DFT results

Ba3Cr2O8 in C2, monoclinic
functional: r2SCAN+U+rVV10
cell volume per atom: 15.4 Å³ per atom
experiment: Ba3Cr2O8 (R-3m): volume 15.74 Å³/atom (diffraction)

RbIrTcF6 in F-43m, cubic, transition: Néel
functional: r2SCAN fit to orders, mean field
mean-field Néel temperature T_N from energy mapping: 105 K

Rb2LiRhBr6 in P-3m1, trigonal
functional: r2SCAN+rVV10
net magnetic moment μ: 0.00 μB per atom

BaCd2Sb2 in P-3m1
functional: HSEsol
cell volume per atom: 31.4 Å³ per atom